Simulation summary

formula  space group  case  experimental value  theory  result
Pd2Al3  No. 194  -  -  PET-OMAD-S (machine-learned potential)  formation energy -0.55 eV per atom
TiNb2In  No. 131  -  -  HISS  lowest optical phonon at the zone centre (negative if imaginary) 71.44 cm⁻¹
scheelite-type YVO4  No. 88  1.5 GPa  YVO4 (I41/a) at ambient pressure: a = 5.04, c = 11.24 Å (powder, X-ray diffraction); YVO4 (I41/amd) at ambient pressure: density = 4.22 g/cm³ (298 K)  HSE06  lattice constant a 5.005 Å; lattice constant c 11.16 Å; density 4.845 g/cm³; mean distance to the nearest neighbour 1.816 Å; shortest distance from O to its first shell of neighbours 1.711 Å; longest distance from O to its first shell of neighbours 1.711 Å
BeHg2SeTe2  No. 44  -  -  LDA  calculated band gap 0.00 eV
SrNiGe2  No. 63  -2.4% (010) biaxial strain  SrNiGe2 (Cmcm): a = 4.429, b = 17.42, c = 4.2 Å (single crystal, single-crystal X-ray diffraction, on the paper's own axes)  r2SCAN  lattice constant a 4.300 Å; lattice constant b 17.53 Å; lattice constant c 4.078 Å; density 6.301 g/cm³; mean distance to the nearest neighbour 2.587 Å; shortest distance from Ge to its first shell of neighbours 2.381 Å
WRu5Si4  P4/mmm  -  -  PBEsol  shear modulus (Hill average) 124.0 GPa; Young's modulus (Hill average) 325.7 GPa; elastic constant C11 544.8 GPa; elastic constant C12 146.8 GPa; elastic constant C13 185.0 GPa; elastic constant C33 489.7 GPa
Sc3NiZn2  No. 123  -  -  WC  calculated band gap 0.00 eV
Hg3CdS2Se2  No. 166  -  -  MACE-MPA-0 (machine-learned potential)  volume 23.0 Å³ per atom